Computed values

compound	symmetry	theory	remark	result	experimental value
Heusler Cu₂ZrAl	-	r2SCAN	-	width of the hyperbolic range of photon energy 0.00 eV; chroma C* 10; lightness L* 73; redness a* 4; yellowness b* 9; least plasma energy over polarisations 5.47 eV	-
monoclinic Sr(ClO₂)₂	C2/m	r²SCAN+rVV10	-	static permittivity 6.4	-
monoclinic copper sulfide (CuS)	Cm	PBEsol	-	logarithmic mean energy of the phonons that couple 10.9 meV; product of λ and the phonons' mean square energy 118 meV²	-
rhombohedral AuPH₂	R32	r²SCAN+rVV10	-	net moment 0.00 μB per atom	-
orthorhombic SrNbO₃F	Cmc2₁	PBEsol	-	net moment 0.00 μB per atom	-
orthorhombic rubidium bismuth titanium oxide (RbBiTi₂O₆)	Amm2	LDA	-	calculated least direct gap 2.79 eV	-
ZnSeO4·H2O	C2/c	r²SCAN+rVV10	-	net moment 0.00 μB per atom	-
Ba3ZrO5	Immm	r2SCAN	-	density 5.94 g/cm³; cohesive energy 6.07 eV/atom	-
tetragonal Ba₂TiSi₂O₈	P4bm	r2SCAN	-	largest coupling of a longitudinal thickness vibration 8.2 %; largest longitudinal piezoelectric strain coefficient 18.2 pC/N; largest longitudinal piezoelectric stress coefficient 1.06 C/m²; largest transverse coefficient e31,f of a clamped film 1.09 C/m²; largest longitudinal piezoelectric voltage coefficient 136.8 mV m/N; largest harvesting figure e31,f²/ε 9.4 GPa	-
Ac4SbTe7	P-4m2	r²SCAN+rVV10	-	density 7.78 g/cm³; energy above competing phases 7 meV/atom; cohesive energy 4.61 eV/atom; states at Fermi level 0.15 per eV per atom	-
tetragonal sodium copper phosphide (NaCu₂P)	P4/nmm	r2SCAN	-	density 4.14 g/cm³; energy above competing phases 13 meV/atom; cohesive energy 3.37 eV/atom	-
tetragonal cesium strontium iodide (Cs₂SrI₄)	I4/mmm	r²SCAN+rVV10	-	energy of formation -1.76 eV per atom	-
tetragonal Ag₄BrF₂	P4/mmm	r²SCAN+rVV10, from the optical spectrum	-	plasma energy of the free electrons 3.14 eV	-
hexagonal La-Os-Al compound LaOs₃Al₂	P6/mmm	r2SCAN	the magnetic order is undecided	net moment 0.27 μB per atom	-
Ag2Se	Pbcm	r2SCAN	-	mean electron mass 0.34 electron masses	Ag2Se (P212121): electron mass 0.12 m_e
orthorhombic lithium aluminum carbide (LiAlC)	Pnma	r2SCAN	-	energy of formation -0.23 eV per atom	-
orthorhombic barium thorium telluride (BaThTe₄)	Cmcm	r²SCAN+rVV10	-	share of sunlight that a flat surface absorbs 60 %; plasmonic quality −ε1/ε2 at 633 nm 0.00; reflectance at 633 nm 33 %; transmittance of daylight through a film 10 nm thick 64 %; contrast of the reflectance between polarisations at 633 nm 16 points	-
orthorhombic barium magnesium silicide (BaMgSi)	Pnma	r²SCAN+rVV10	-	volume 27.4 Å³ per atom	BaMgSi (P4/nmm): volume 27.88 Å³/atom (diffraction)
tetragonal Pt-Cu-Be compound PtCuBe₂	P4/mmm	r²SCAN+rVV10	-	density 10.98 g/cm³; energy above competing phases 65 meV/atom; cohesive energy 4.92 eV/atom; states at Fermi level 0.23 per eV per atom	-
hexagonal bismuth iodide (BiI₃)	P6₃22	r²SCAN+rVV10	-	net moment 0.00 μB per atom	-
cubic perovskite CsCdF₃	-	r2SCAN	-	density 5.58 g/cm³; energy above competing phases -22 meV/atom	density 5.639 g/cm³ (perovskite (cubic), 298 K, X-ray)
tetragonal Rb₂SrSb₂O₇	I4/mmm	r2SCAN	-	electronic permittivity 3.69; lowest optical vibration at Γ 77 cm⁻¹; highest vibration at Γ, with the longitudinal shift 762 cm⁻¹	-
monoclinic sodium titanium oxide (Na₂TiO₃)	C2/c	r²SCAN+rVV10	-	volume 13.1 Å³ per atom	-
cubic Y-Ag compound YAg	Pm-3m	anisotropic Eliashberg theory in PBEsol	-	superconducting temperature by anisotropic Eliashberg theory 0.0 K	superconducting temperature 0.33 K (B2 (CsCl type))
Li5BCH2	P-6m2	phonons alone in PBEsol, at 300 K	-	mean free path of electrons at 300 K 11.3 nm	-
cubic sodium barium oxide (Na₂Ba₂O)	Fd-3m	r2SCAN	-	net moment 0.00 μB per atom	-
LiAu3	I4/mmm	PBEsol	-	resistivity at 300 K of a square wire 8 nm wide 14.0 μΩ cm	-
hexagonal Li₄Be₂GeSi	P-6m2	isotropic Eliashberg theory in r²SCAN	-	superconducting temperature by isotropic Eliashberg theory in r2SCAN 0.0 K	-
demicheleite-(Br) (BiSBr)	-	r²SCAN+rVV10	-	hole mass in the heaviest direction 2.38 mₑ; holes' distance to the next band at their edge 0.33 eV; electrons' least distance to the next band, among the states near their edge 0.00 eV; holes' least distance to the next band, among the states near their edge 0.00 eV; greatest mass of either carrier in any direction 2.38 mₑ	-
ScTe	P63/mmc	r2SCAN	-	volume 25.4 Å³ per atom	volume 24.71 Å³/atom (293 K, diffraction)
orthorhombic La-Os-Ir-Al compound LaOsIr₂Al₂	Cmmm	r2SCAN	-	energy of formation -0.68 eV per atom	-
hexagonal Lu-Pd-Zn compound LuPdZn	P-62m	anisotropic Eliashberg theory in PBEsol	-	superconducting temperature by anisotropic Eliashberg theory 1.6 K	-